Simulation summary

compound & space group & case & experimental value & theory & remark & result \\
\hline
Cr3Sn & P63/mmc & - & - & optB86b-vdW & - & mean atomic volume 14.1 Å³ per atom \\
ordered PbSe$_{0.5}$S$_{0.5}$ & #123 & (1+1) SL & - & LDA & - & bulk modulus K 62 GPa \\
CdHgS2 & P4/mmm & 1 + 1 superlattice & - & PBEsol & - & mean atomic volume 20.1 Å³ per atom \\
Ti$_{2}$CdAu intermetallic & #25 & (3+3) SL & - & PBEsol & - & mean atomic volume 17.2 Å³ per atom \\
FeCoNi3 & R3m & - & - & r2SCAN & - & density of states within about 0.4 eV of the Fermi energy 0.901 states/eV per atom; spin polarisation near the Fermi level -70.26 %; largest atomic spin magnetic moment 2.797 μ_B \\
ordered Sc$_{3}$Hf$_{0.5}$Zr$_{0.5}$ & #6 & (1+1) SL & - & PET-OMAD-S (machine-learned potential) & - & bulk modulus K 57 GPa \\
2H-SnS2 & P-3m1 & - & band gap 2.22 eV (hexagonal, 300 K) & rVV10 & - & theoretical bandgap 0.99 eV \\
Pt$_{2}$Co$_{3}$Cu$_{3}$ intermetallic & #166 & (2+2) SL & - & PBEsol & - & spin polarisation near the Fermi level -45.48 %; largest atomic spin magnetic moment 1.725 μ_B \\
FeNi2W & P4/mmm & - & - & TPSS & doubtful: it includes the strain energy of another functional's geometry & ΔE$_{f}$ 0.00 eV/atom \\
Ca$_{2}$Co$_{3}$Pb intermetallic & #166 & - & - & MACE-MPA-0 (machine-learned potential) & - & ΔE$_{f}$ 0.12 eV/atom \\
tin lead oxide SnPbO$_{2}$ & #25 & (3+3) SL & - & HSE06+D3(BJ) & - & theoretical bandgap 0.58 eV \\
Ag$_{5}$Pd$_{5}$Sn$_{2}$ intermetallic & #47 & (1+1) SL & - & PBEsol & - & ΔE$_{f}$ -0.23 eV/atom \\
InSnCu$_{2}$ intermetallic & #187 & (3+3) SL & - & r2SCAN & - & mean atomic volume 18.5 Å³ per atom \\
potassium gadolinium sulfide KGdS$_{2}$ & #166 & - & - & mBEEF & - & largest atomic spin magnetic moment 6.840 μ_B \\
Mn$_{2}$SSe$_{2}$ & - & 2D sheet, parallel bilayer, Se-on-Se stacking & - & r²SCAN+rVV10 & - & magnetic moment 1.60 Bohr magnetons per atom \\
ordered CaGa$_{2}$Sn$_{0.5}$Ge$_{0.5}$ & #65 & - & - & LDA & doubtful: it includes the strain energy of another functional's geometry & ΔE$_{f}$ -0.35 eV/atom \\
Nb$_{2}$Ru$_{4}$TiAl intermetallic & #123 & (1+1) SL & - & PET-OMat-S (machine-learned potential) & - & bulk modulus K 218 GPa \\
MgYCuAs2 & P3m1 & - & - & PET-OMAD-S (machine-learned potential) & - & modulus of rigidity (Hill average) 39.72 GPa; modulus of elasticity (Hill average) 100.8 GPa; elastic constant C$_{11}$ 142.2 GPa; elastic constant C$_{12}$ 46.86 GPa; elastic constant C$_{13}$ 45.28 GPa; elastic constant C$_{33}$ 104.0 GPa \\
zirconium cobalt nickel germanide Zr$_{2}$CoNiGe$_{2}$ & #14 & (2+2) SL & - & HSE06 & - & density of states within about 0.4 eV of the Fermi energy 0.390 states/eV per atom \\
aluminum gallium selenide AlGaSe$_{3}$ & #25 & (2+2) SL & - & B3PW91 & - & theoretical bandgap 2.31 eV \\
beta-CuRbC$_{2}$ & - & - & - & PET-MAD-S 1.6+D3(BJ) (machine-learned potential) & - & ΔE$_{f}$ 0.24 eV/atom \\
NbVC2 & Pmmn & 2 + 2 superlattice & - & PBEsol & - & ΔE$_{f}$ -0.53 eV/atom \\
cadmium zinc bismuth antimonide CdZn$_{2}$BiSb & #164 & (2+2) SL & - & SevenNet-0 (machine-learned potential) & - & mean atomic volume 25.9 Å³ per atom \\
Ti$_{2}$Rh intermetallic & #12 & - & - & LDA & - & density of states within about 0.4 eV of the Fermi energy 1.066 states/eV per atom \\
TaMoC2 & P-6m2 & 2 + 2 superlattice & - & MS-PBEl & doubtful: it includes the strain energy of another functional's geometry & ΔE$_{f}$ -0.13 eV/atom \\
Nb$_{10}$CuAg intermetallic & #65 & (1+1) SL & - & r2SCAN & - & density of states within about 0.4 eV of the Fermi energy 0.960 states/eV per atom \\
Sc$_{6}$Ru$_{4}$FeCo intermetallic & #123 & (2+2) SL & - & PBEsol & - & ΔE$_{f}$ -0.41 eV/atom \\
cadmium scandium oxide CdSc$_{2}$O & #166 & - & - & r2SCAN & - & density of states within about 0.4 eV of the Fermi energy 0.548 states/eV per atom \\
TiNbCo4 & F-43m & 1 + 1 superlattice & - & PBEsol & - & density of states within about 0.4 eV of the Fermi energy 1.442 states/eV per atom; spin polarisation near the Fermi level -8.62 %; largest atomic spin magnetic moment 0.350 μ_B \\
SrInBi$_{2}$ intermetallic & #123 & - & - & RPA@r²SCAN & - & ΔE$_{f}$ -0.46 eV/atom \\
cubic CaGeO3 perovskite & Pm-3m & - & CaGeO3 (Pnma): volume 10.32 Å³/atom (diffraction) & rigid-ion Morse (force field) & - & mean atomic volume 10.5 Å³ per atom \\
MgIrRuCoC & Pmmm & 3 + 3 superlattice & - & r2SCAN & - & density of states within about 0.4 eV of the Fermi energy 0.659 states/eV per atom \\